Task: estimate the DFT-HSE06 result for the (100) face of monoclinic Fe₁₀Si (iron silicide) [C2/m, No. 12] (9.9 Å thin film).
Answer: density of states N(E) averaged over approximately EF ± 0.2 eV 0.268 states/eV per atom, spin polarization ratio near the Fermi energy -15.26 % and maximum local spin moment 3.285 μ_B

Q: What does DFT-r2SCAN give for the Pb_Al defect (13-fold site) in tetragonal Mn-Fe-Al compound Mn₂FeAl₃ [P4/mmm, No. 123] (sublattice concentration 1/12)?
A: The energy of substitution is 2.83 eV.

Task: estimate the DFT-r2SCAN result for the Va_Ni (q = 0) defect (site 2 of 2) in trigonal Ni-Ag-Cu-Al compound Ni₂Ag₂Cu₂Al₉ [P3m1, No. 156] (45 atoms/cell).
Answer: average outward breathing displacement of the defect's nearest neighbours -0.017 Å and largest atomic shift in the host crystal 0.188 Å

Task: estimate the MACE-MPA-0 (machine-learned potential) result for the (010) surface of Ba2AlSiP [P21/m] (13.0 Å film).
Answer: γ_surf 0.64 J/m^2

Q: What does DFT-HSE06 give for the Fe_Sb defect (next to 3 Se and 3 Te) in rhombohedral Sb₂Se₂Te [R3m, No. 160] (sublattice concentration 1/14) (remark: doubtful: it includes the strain energy of another functional's geometry)?
A: The energy of substitution is -0.14 eV.

Q: What does DFT-r2SCAN give for cubic BaPbHfZrO₆ [F4̄3m, No. 216]?
A: The enthalpy of mixing ΔH_mix from the Fm3̄m end members BaPbHf₂O₆ and BaPbZr₂O₆ is -0.244 meV/atom.

Experiment gives undoped YVO4 (I41/amd) a band gap of 3.8 eV.
Task: estimate the DFT-PBEsol result for La substituting for V in scheelite-type YVO4 [I41/a] (1 in 4).
Answer: calculated largest gap near EF 1.851 eV and calculated ε(lowest unoccupied) − ε(highest occupied) 0.320 eV

Q: What does rev-vdW-DF2 give for an ultrathin sheet of monoclinic WMoS₄ (tungsten molybdenum sulfide) [Cm, No. 8] (1L)?
A: The cleavage energy is 0.38 J/m^2.

Q: What does DFT-HSE06 give for a (001) film of Pt5Ni4 (about 8 Å thick ({210} on the underlying cubic axes), with Cu for the outermost Ni) (remark: doubtful)?
A: The electron work function is 4.81 eV.

Q: What does DFT (LDA) give for the (100) surface of Ba3Al4 [Immm] (11.4 Å film)?
A: The electron work function is 2.17 eV.

Q: What does DFT-r2SCAN give for MnCu2Zn6 [C2/m] (remark: not the ground state)?
A: The density of states N(E) averaged over approximately EF ± 0.2 eV is 0.329 states/eV per atom, the spin polarization ratio near the Fermi energy is -27.99 %, the polycrystalline shear modulus in the Voigt-Reuss-Hill approximation is 33.42 GPa, the Young's modulus (Voigt–Reuss–Hill average) is 90.91 GPa, the maximum local spin moment is 3.861 μ_B and the Hill-averaged Poisson ratio is 0.360.

Q: What does r2SCAN+rVV10 give for monoclinic HfZrWTiTe₈ [C2, No. 5]?
A: The average distance between Zr and its 6 nearest neighbours is 2.874 Å and the average distance between Hf and its 6 nearest neighbours is 2.850 Å.

Q: What does HSEsol give for the (010) surface of La4AuBr5 [C2/m] (8.1 Å film)?
A: The calculated band gap Eg is 0.00 eV.

Task: estimate the SevenNet-0 (machine-learned potential) result for the Oᵢ (q = 0) defect in cubic MgY₃N (magnesium yttrium nitride) [Pm3̄m, No. 221] (40-atom supercell, elemental reference states).
Answer: E_form -5.50 eV

Q: What does DFT-PBEsol give for the (010) orthorhombic Fe-Co compound FeCo₅ surface [Cmmm, No. 65] (21.0 Å thin film)?
A: The density of states N(E) averaged over approximately EF ± 0.2 eV is 1.100 states/eV per atom, the spin polarization ratio near the Fermi energy is -65.98 % and the maximum local spin moment is 2.605 μ_B.

In experiments on Ba2SnO4 (I4/mmm), the volume is 16.17 Å³/atom (diffraction).
Task: estimate the rigid-ion Morse (force field) result for orthorhombic barium orthostannate [Ama2, No. 40] (remark: doubtful: it relaxed to a cell whose proportions differ from the given one's by over 8%).
Answer: volume 19.6 Å3/atom